Computed values

compound, space group, system, expt., theory, calculated band gap [eV]
Bi5SbWO12, P1, under biaxial strain of +1.5% in the (010) plane, -, DD-PBE0, 3.48
SrAgGa3, Fmm2, -, -, HISS, 0.00
NbV2N, C2/m, -, -, DFT (PBEsol), 0.00
MgBeZn2Te4, R3m, "(10-10)-plane biaxial strain: -2.4%, cell clamped out of plane", -, r²SCAN+D4, 2.26
Rb3InH6, Fm-3m, in the unit cell of Rb3RhH6, -, DSH, 4.75
CaHgBr2, R-3m, in the unit cell of CaHgI2, -, r²SCANh, 4.30
ScNi2Al, P4/mmm, -, -, HSEsol+SOC, 0.00
Ag3Sc2Au2Zn, P-4m2, -, -, optB86b-vdW, 0.00
IrPtSn4, P4/mmm, -, -, MS-B86bl, 0.00
ordered Ga0.25Al0.75As, P-43m, under biaxial strain of +1.5% in the (001) plane, "unstrained Ga0.25Al0.75As (alloy, F-43m): band gap = 2.0 eV (300 K, indirect, Schottky barrier photoresponse)", r2SCAN meta-GGA, 1.35
Mg2Pd3Si, R-3m, -, -, HSE06 hybrid DFT, 0.00
ordered VW0.5Mo0.5, Fm-3m, in the unit cell of Ta2WMo, -, HSE06 hybrid DFT, 0.00
indium thiobromide, C2/m, -, -, r²SCAN+rVV10, 2.20
NaCl-type strontium monoxide, -, shear strain of +3.6% between the [001] and [110] directions, unstrained SrO (Fm-3m): band gap = 5.8 eV, sX-LDA, 4.40
V2CuS4, Imm2, at 10 GPa, "V2CuS4 (spinel, Fd-3m) at ambient pressure: band gap = 0 eV (a metal, no gap)", HSEsol, 0.00
beta′-molybdic anhydride, -, under biaxial strain of +1% in the (001) plane, "unstrained MoO3 (orthorhombic layered, Pnma): band gap = 3.0 eV", DD-r²SCANH, 2.79